1. Mg₃SbAs (space group C2/m, monoclinic): PBEsol density 3.807 g/cm³, mean distance to the nearest neighbour 2.717 Å, lattice constant a 15.74 Å, lattice constant b 4.446 Å, lattice constant c 7.609 Å, β of the conventional cell 117.9 °
2. galena (PbS) (space group Fm3̄m, cubic), (001) plane strained biaxially by +1.2%: r2SCAN density 7.298 g/cm³, mean distance to the nearest neighbour 2.978 Å, shortest distance from S to its first shell of neighbours 2.978 Å, longest distance from S to its first shell of neighbours 3.023 Å, strain normal to the (001) plane -0.303 %; vs expt.: unstrained PbS (galena, Fm-3m): density 7.58 g/cm³ (specific gravity)
3. Cs₂AgSbCl₆ double perovskite: PBEsol density 3.987 g/cm³, mean distance to the nearest neighbour 2.859 Å, lattice constant a 10.57 Å, mean distance from the Sb site to its 6 nearest neighbours 2.639 Å; vs expt.: a = 10.713 Å (powder X-ray diffraction)
4. LaAuGa (space group P6₃/mmc, hexagonal): r2SCAN density 9.437 g/cm³, mean distance to the nearest neighbour 2.869 Å, lattice constant a 4.603 Å, lattice constant c 7.779 Å, mean distance from the Ga site to its 3 nearest neighbours 2.657 Å
5. Ir₃RhAl₄ (space group Im3̄m, cubic): PBEsol density 12.28 g/cm³, mean distance to the nearest neighbour 2.586 Å, lattice constant a 5.972 Å, mean distance from Ir to its 8 nearest neighbours 2.586 Å, mean distance from Rh to its 8 nearest neighbours 2.586 Å
6. TiAgAl (space group I4mm, tetragonal): PBEsol density 6.348 g/cm³, mean distance to the nearest neighbour 2.740 Å, lattice constant a 2.883 Å, lattice constant c 11.50 Å, mean distance from the Ag site to its 12 nearest neighbours 2.850 Å
7. Ruddlesden-Popper Ba2ZrO4 (space group I4/mmm): r2SCAN density 6.016 g/cm³, mean distance to the nearest neighbour 2.256 Å, lattice constant a 4.197 Å, lattice constant c 13.47 Å, mean distance from the Zr site to its 6 nearest neighbours 2.106 Å; vs expt.: a = 4.205, c = 13.587 Å (diffraction)
8. fluorite-type NbH₂ (space group Fm3̄m, cubic): PBEsol density 6.836 g/cm³, mean distance to the nearest neighbour 1.956 Å, lattice constant a 4.518 Å, mean distance from the Nb site to its 8 nearest neighbours 1.956 Å; vs expt.: a = 4.563 Å (fluorite type)